We ran DFT (PBEsol) on SiGeO4 in P21/c (on the lattice of TiGeO4) and found that its orientationally averaged effective hole mass (harmonic average) is 1.415 m₀.
When KLuS2 (potassium lutetium sulfide) in P63/mmc is calculated with DFT (PBEsol), the Θ_D (elastic) is 292.7 K.
When Ti2Al3Co3 in R-3m (on the lattice of Ti2Al3Pt3) is calculated with PET-OMat-S (machine-learned potential), the Voigt–Reuss–Hill shear modulus is 42.13 GPa, the VRH Young's modulus is 102.7 GPa, the single-crystal elastic constant C11 is 142.5 GPa, the single-crystal elastic constant C12 is 30.81 GPa, the single-crystal elastic constant C13 is 33.04 GPa and the single-crystal elastic constant C33 is 83.50 GPa.
When HfCuIn in P-62m is calculated with SevenNet-0 (machine-learned potential) (remark: doubtful: it relaxed to a cell whose proportions differ from the given one's by over 8%), the cell volume per atom is 18.2 Å³ per atom.
When Co2Al3 in P-3m1 is calculated with DFT (r2SCAN), the DOS within ~0.2 eV of E_F is 0.759 states/eV per atom.
When cubic perovskite silver tantalate (on the lattice of KTaO3) is calculated with BLYP, the single-crystal elastic constant C44 is 66.32 GPa, the Hill-averaged Poisson ratio is 0.287, the longitudinal sound velocity v_l (polycrystalline) is 5.924 km/s, the transverse sound velocity v_t of the polycrystalline aggregate is 3.239 km/s and the Θ_D (elastic) is 453.2 K.
We ran DFT (LDA) on Al2SSe2 in Cc (+0.5% uniaxial strain along [001]) and found that its theoretical E_g is 2.54 eV.
We ran DFT (PBEsol) on Ti3Cu5 in Cmmm and found that its calculated density is 7.169 g/cm3, its mean nearest-neighbour (NN) spacing is 2.549 Å, its lattice constant a is 5.893 Å, its b lattice parameter is 8.529 Å, its c is 4.252 Å and its average distance from the Cu site to the atoms in its nearest-neighbour shell is 2.724 Å.
We ran DFT (PBEsol) on MgCd4O5 in I4/m (+2% uniaxial strain along [100]) and found that its DOS within ~0.2 eV of E_F is 0.117 states/eV per atom, its strain energy per atom is 1.933 meV per atom and its uniaxial stress (tension positive) is 2.555 GPa.
When Li2CaAsP in I4mm is calculated with PET-MAD-S 1.6 (machine-learned potential), the Voigt–Reuss–Hill shear modulus is 44.20 GPa, the VRH Young's modulus is 101.9 GPa, the single-crystal elastic constant C11 is 131.8 GPa, the single-crystal elastic constant C12 is 6.08 GPa, the single-crystal elastic constant C13 is 12.96 GPa and the single-crystal elastic constant C33 is 113.4 GPa.
When Au2Ag2Ga in P4/mbm is calculated with PBEsol+SOC, the DOS within ~0.2 eV of E_F is 0.331 states/eV per atom.
When CaLa2TiO6 in R-3 is calculated with DFT (PBEsol), the cell volume per atom is 13.4 Å³ per atom.
We ran hybrid DFT (HSE06) on Cs2TlCl3 in Immm (on the lattice of Cs2TlBr3) and found that its mean nearest-neighbour (NN) spacing is 3.487 Å and its mean Cl-site bond distance (CN = 6) is 3.576 Å.
When monoclinic tetrabromomethane is calculated with HSE06+D3(BJ), the theoretical min. direct gap is 4.251 eV.
When C2N2O6Se2 in C2/c (on the lattice of C2N2O6S2) is calculated with HSE06+D3, the theoretical min. direct gap is 5.132 eV.
When UFe4C4 in I4/m is calculated with LDA+SOC, the magnetization M is 0.02 Bohr magnetons per atom.
As measured, AsS (C2/c) at ambient pressure has a volume of 25.08 Å³/atom (diffraction). When AsS in C2/c (at 3 GPa) is calculated with DFT (LDA), the cell volume per atom is 19.9 Å³ per atom.
When AlGeTaO6 in P42nm (+2% uniaxial strain along [001]) is calculated with hybrid DFT (HSE06), the theoretical E_g is 3.62 eV.
We ran TASK on NaAuS2 in Cmcm and found that its theoretical min. direct gap is 1.508 eV.
When ZrSnSe2S2 in P-4 (+2.4% biaxial strain in the (110) plane, other dimensions held) is calculated with vdW-DF-C09 (remark: doubtful: it relaxed to a cell whose proportions differ from the given one's by over 8%), the theoretical min. direct gap is 0.676 eV.
We ran M06-SX on PbMg2Se3 in P21/m and found that its theoretical E_g is 1.94 eV.
We ran DFT (r2SCAN) on TaZn in P4/nmm and found that its calculated density is 12.33 g/cm3, its mean nearest-neighbour (NN) spacing is 2.755 Å, its lattice constant a is 3.410 Å, its c is 5.705 Å and its mean Zn-site bond distance (CN = 14) is 2.986 Å.
When NiAl4 in P3121 is calculated with hybrid DFT (HSE06), the cell volume per atom is 15.6 Å³ per atom.
When Au6In5Bi in R32 (+4.5% uniaxial strain along [1-100]) is calculated with HSE12, the cell volume per atom is 23.1 Å³ per atom.